Hf4SO7 (P1) by LDA => mean atomic volume 11 A^3/atom
WMo3N4 (No. 187) by r2SCAN => density of states at the Fermi level 0.310 states/eV per atom
cubic BaTiO3 (Pm-3m) by optB88-vdW => mean atomic volume 13 A^3/atom; vs observed: volume 12.86 Å³/atom (diffraction)
Sc2In3Al2N7 (No. 160), +0.5% uniaxial strain along [0001] by PBEsol => mean atomic volume 11 A^3/atom